DFT results

[DFT-HSE06] LiFePO4 [Pnma]: ΔE_f = -2.3 eV atom⁻¹; vs experiment: formation enthalpy = -1616 kJ/mol (high-temperature drop calorimetry)
[HSEsol] zvyagintsevite (PbPd₃): ΔE_f = -0.5 eV atom⁻¹; vs experiment: formation enthalpy = -118.4 kJ/mol (high-temperature direct synthesis calorimetry)
[DFT-PBEsol] ClNbO₈Pb₂Se₂ [P2₁]: ΔE_f = -1.5 eV atom⁻¹
[BLYP] TmPt₃ intermetallic [Pm3̄m]: ΔE_f = -1.1 eV atom⁻¹; vs experiment: formation enthalpy = -364.4 kJ/mol, or -0.9442 eV/atom (powder, direct synthesis calorimetry)
[DFT-PBEsol] beta-FeNaO₂: ΔE_f = -1.5 eV atom⁻¹; vs experiment: formation enthalpy = -698.3 kJ/mol (orthorhombic, 298 K)
[vdW-DF2] rhombohedral AlLaO₃: ΔE_f = -3.6 eV atom⁻¹; vs experiment: formation enthalpy = -1801.6 kJ/mol, or -3.7345 eV/atom (perovskite, 298 K)
[BEEF-vdW] dolerophanite (Cu₂O₅S): ΔE_f = -0.9 eV atom⁻¹; vs experiment: formation enthalpy = -223.8 kcal/mol, or -1.213 eV/atom (single crystal, 298 K)
[r2SCAN+D4] Sc₂Co intermetallic [I4/mcm]: ΔE_f = -0.1 eV atom⁻¹; vs experiment: formation enthalpy = -80.09 kJ/mol, or -0.2767 eV/atom (powder, direct synthesis calorimetry)
[revPBE+D3] CuAu-type IrNb: ΔE_f = -0.5 eV atom⁻¹
[r2SCAN0] Be₄H₂O₉Si₂ [Cmc2₁]: ΔE_f = -2.7 eV atom⁻¹
[DFT (LDA)] LaNi intermetallic [Cmcm]: ΔE_f = -0.3 eV atom⁻¹; vs experiment: formation enthalpy = -49.6 kJ/mol (298 K, high temperature calorimetry)
[DFT (LDA)] CeSi [Pnma]: ΔE_f = -0.6 eV atom⁻¹
[HSE06+D3] beta-K2SO4-type O₄SeTl₂ (remark: D3 may have made this false): ΔE_f = -0.9 eV atom⁻¹; vs experiment: formation enthalpy = -151 kcal/mol (298 K)
[BEEF-vdW] chalcopyrite AgGaTe₂: ΔE_f = -0.3 eV atom⁻¹; vs experiment: formation enthalpy = -140.2 kJ/mol
[RPA] antifluorite Li₂O, with r2SCAN cell and atomic positions: ΔE_f = -2.0 eV atom⁻¹; vs experiment: formation enthalpy = -142.4 kcal/mol (fluorite type, 298 K)
[r2SCAN, corrected for spin-orbit coupling] F₃Sb [Ama2]: ΔE_f = -2.5 eV atom⁻¹; vs experiment: formation enthalpy = -216.6 kcal/mol (298 K)
[DFT (LDA)] Ru2VGe [Fm-3m]: ΔE_f = -0.4 eV atom⁻¹
[vdW-DF-cx] strontium boride (SrB₆) [Pm3̄m]: ΔE_f = -0.5 eV atom⁻¹; vs experiment: formation enthalpy = -50.4 kcal/mol (298 K)
[r2SCAN+rVV10] L21 MnRh₂Sn: ΔE_f = -0.6 eV atom⁻¹
[revPBE+D3] cubic Laves phase Al₂La [Fd3̄m]: ΔE_f = -0.5 eV atom⁻¹; vs experiment: formation enthalpy = -36.1 kcal/mol (298 K)
[DFT-HSE06] skutterudite CeFe₄P₁₂: ΔE_f = -0.5 eV atom⁻¹
[RPBE] GdN [Fm-3m]: ΔE_f = -1.4 eV atom⁻¹; vs experiment: formation enthalpy = -331 kJ/mol (rock salt)
[r2SCAN+D3] osmium oxide (OsO₄) [C2/c]: ΔE_f = -1.0 eV atom⁻¹; vs experiment: formation enthalpy = -0.817 eV/atom (yellow, 298 K)
[BEEF-vdW] zinc-blende GaSb [F-43m]: ΔE_f = -0.2 eV atom⁻¹; vs experiment: formation enthalpy = -41.9 kJ/mol